## calcium tetrafluoroberyllate (CaBeF4) (space group I4_1/amd)
PBE0 results
computed least direct gap: 11.05 eV
density: 2.85 g/cm³
energy above competing phases: -30 meV/atom

## Tl3BaInTe3 (space group Fmm2)
HSE06 results
computed least direct gap: 0.63 eV

## MoSeBr3 (space group C2/m)
HSE06 results
computed least direct gap: 1.25 eV

## hafnium(IV) oxide (HfO2) (space group P4/nmm)
PBE results
computed least direct gap: 3.29 eV
experiment: HfO2 (monoclinic, P21/c): smallest direct gap 5.61 eV (powder, 300 K, diffuse reflectance)

## CuBS2 (space group P-4m2)
r2SCANh results
computed least direct gap: 1.79 eV
density: 4.08 g/cm³
energy above competing phases: 97 meV/atom
experiment: CuBS2 (I-42d): optical gap 3.61 eV (at an unstated temperature, by diffuse reflectance, on a powder)

## Th13Co8Au6Pb13 (space group R3)
r2SCAN results
computed least direct gap: 0.46 eV

## monoclinic Na3YCl6 (space group P21/c)
HSE06 results
computed least direct gap: 6.67 eV

## GaPSO7 (space group R3)
r2SCAN0 results
computed least direct gap: 8.68 eV
density: 3.20 g/cm³
energy above competing phases: 52 meV/atom

## RaAu2SnTe4 (space group I222)
HSE06 results
computed least direct gap: 0.57 eV

## Sr5NbN5 (space group Pbcm)
HSE06 results
computed least direct gap: 2.13 eV
density: 4.77 g/cm³
energy above competing phases: -69 meV/atom

## KTlF4 (space group P2/c)
HSE06 results
computed least direct gap: 4.29 eV

## MgSiTe3 (space group Pcca)
HSE06 results
computed least direct gap: 2.25 eV

## lithium metaarsenate (LiAsO3) (space group P-31m)
r2SCANh results
computed least direct gap: 5.79 eV
density: 4.40 g/cm³
experiment: LiAsO3 (C2/c): density 3.66 g/cm³ (single crystal, pycnometry)

## lanthanum sulfochloride (LaSCl) (space group P2_1/c)
PBE results
computed least direct gap: 2.96 eV

## PdSeS (space group Pca2_1)
HSE06 results
computed least direct gap: 1.21 eV
experiment: PdSeS (alloy, Pbca): band gap 0.65 eV

## KNaB2S4 (space group C2)
HSE06 results
computed least direct gap: 3.95 eV